HfWTe8 in P422, No. 89, -2.25% biaxial strain in the (001) plane by MACE-MPA-0 (machine-learned potential) → cell volume per atom 28.9 Å3/atom
Sr2CuO3 in Immm by r²SCAN → cell volume per atom 14.6 Å3/atom [experiment: volume = 14.54 Å³/atom (diffraction)]
ordered Mg0.5Zn0.5O in P3m1, No. 156, +0.75% biaxial strain in the (11-20) plane by PET-MAD-S 1.6 (machine-learned potential) → cell volume per atom 11.9 Å3/atom
CoPt2NiSi2 in R3m, No. 160, at 10 GPa by rev-vdW-DF2 → cell volume per atom 13.2 Å3/atom
Ba2ZrOsO6 in Fm-3m, No. 225, at 1.5 GPa by MACE-MPA-0 (machine-learned potential) → cell volume per atom 14.2 Å3/atom
L12 AuCu3 in Pm-3m, at 8 GPa by PBEsol → cell volume per atom 12.3 Å3/atom [experiment: AuCu3 (Pm-3m) at ambient pressure: volume = 13.08 Å³/atom (diffraction)]
BaAl2SnO6 in P4/mmm, No. 123 by PBEsol → cell volume per atom 10.7 Å3/atom
Mn3CoNi8 in P4/mmm, No. 123 by LDA → cell volume per atom 10.3 Å3/atom
Ge2BiIn3S8 in C222, No. 21 by PET-OMat-S (machine-learned potential) → cell volume per atom 22.8 Å3/atom
Tb3Al in Pm-3m, No. 221 by SevenNet-0 (machine-learned potential) → cell volume per atom 27.2 Å3/atom
Sr2PtO2S2 in Imm2, No. 44, -1% uniaxial strain along [001] by MACE-MPA-0 (machine-learned potential) → cell volume per atom 19.7 Å3/atom
Ca3AsSb in Pm-3m, No. 221 by rSCAN → cell volume per atom 32.9 Å3/atom